K2TeOF4 (Cmcm): theory against experiment

Volume: calculated: GGA-PBEsol 17.87 Å³/atom; r2SCAN+rVV10 16.79 Å³/atom; PET-OMAD-S (machine-learned potential) 18.38 Å³/atom; r2SCAN meta-GGA 17.33 Å³/atom; PET-OMat-S (machine-learned potential) 19.37 Å³/atom; CHGNet 0.3.0 (machine-learned potential) 18.89 Å³/atom | expt.: 17.95 Å³/atom (diffraction)